fluorine (R$\bar{3}$m, rhombohedral) by rVV10 (remark: doubtful: two programs disagree under rVV10) => volume per atom 13.3 Å³ per atom
Pb$_{2}$SrHf$_{2}$O$_{7}$ (lead strontium hafnium oxide) (I4/mmm, tetragonal) by PET-MAD-S 1.6 (machine-learned potential) => volume per atom 14.8 Å³ per atom
Li2BiSbSe4 (P2/m) by PBEsol => transverse wave speed c$_{T}$ in a polycrystalline solid 2.066 km s⁻¹, Debye temperature from elastic constants 240.5 K
In$_{2}$Ga$_{2}$P$_{3}$Bi (Cmm2, orthorhombic) by r2SCAN => formation energy per atom -0.23 eV per atom
AgLa$_{2}$C$_{3}$O$_{9}$F (P$\bar{6}$m2, hexagonal) by SevenNet-l3i5 (machine-learned potential) => formation energy per atom -2.17 eV per atom
HfFeIrZn intermetallic (F$\bar{4}$3m, cubic) by r2SCAN => D$_{calc}$ 13.54 g cm⁻³, mean nearest-neighbor separation 2.696 Å, a 6.225 Å, average Hf-site bond length (8 nearest neighbors) 2.696 Å
SrH4O2Br2 (C2/m) by HSE06 => theoretical energy band gap 5.95 eV
BaMg$_{2}$As$_{2}$O$_{8}$ (R$\bar{3}$, rhombohedral) by DD-RSH-CAM+SOC => theoretical min. direct gap 8.101 eV
Ca4AlGa3O10 (Fmm2) by PBEsol => bulk modulus 131 GPa
Ta$_{2}$Co intermetallic (I4/mcm, tetragonal) by vdW-DF-cx => volume per atom 15.2 Å³ per atom [observed: volume = 15.49 Å³/atom (diffraction)]
CsBrF$_{2}$ (R$\bar{3}$m, rhombohedral), -1.5% biaxial strain in the (0001) plane by MACE-MPA-0 (machine-learned potential) => volume per atom 24.5 Å³ per atom
La$_{4}$Mg$_{3}$Ga intermetallic (R$\bar{3}$m, rhombohedral), at 3 GPa by PET-OMAD-S (machine-learned potential) => lowest zone-center optical phonon frequency (negative if imaginary) 53.46 1/cm
Fe2Si (P-3m1) by r2SCAN (remark: doubtful) => magnetic moment per atom 0.67 μ_B/atom
Mo3SnS7Se (P3m1) by BEEF-vdW (remark: doubtful: the gap is so narrow that the bands may be crossed or inverted) => theoretical energy band gap 0.05 eV
TaNbBi2 (Pmm2), +1% biaxial strain in the (010) plane by HISS => theoretical energy band gap 0.00 eV
chalcopyrite silver aluminium sulfide, at 0.5 GPa by HSE06 => theoretical energy band gap 2.87 eV [observed: AgAlS2 (I-42d) at ambient pressure: band gap = 3.13 eV (single crystal, room-temperature gap)]
K2Be2PAs (P-6m2) by LDA (remark: doubtful) => m$_{e}$* 0.28 m_e
stannite Cu$_{2}$HgSnSe$_{4}$ (I$\bar{4}$2m, tetragonal) by HSE06 => theoretical min. direct gap 0.308 eV [observed: band gap = 0.17 eV (tetragonal)]
Sr$_{2}$Bi$_{2}$O$_{7}$ (strontium bismuth oxide) (Imma, orthorhombic), -1% biaxial strain in the (010) plane by MACE-MPA-0 (machine-learned potential) => volume per atom 15.6 Å³ per atom
Sc$_{3}$As$_{2}$S (P$\bar{3}$m1, trigonal), +3.6% biaxial strain in the (0001) plane by PET-OMAD-S (machine-learned potential) (remark: without LO-TO splitting) => highest-frequency Γ mode without LO–TO splitting 290 1/cm
K$_{2}$AgAuH$_{6}$ (potassium silver gold hydride) (I4/mmm, tetragonal) by MN15-L (remark: doubtful) => m$_{e}$* 0.38 m_e
CoIn2 (I4/mcm) by HSE06 (remark: doubtful) => lowest zone-center optical phonon frequency (negative if imaginary) 17.93 1/cm
Ta$_{2}$Ti$_{4}$CN$_{2}$ (C2, monoclinic) by PBEsol => lowest zone-center optical phonon frequency (negative if imaginary) 117.6 1/cm, λ$_{e}$-ph 0.582, electronic MFP λ$_{e}$ (T = 300 K) 2.204 nm
Rb$_{2}$CdZnF$_{6}$ (rubidium cadmium zinc fluoride) (Fm$\bar{3}$m, cubic) by r2SCAN => formation energy per atom -2.77 eV per atom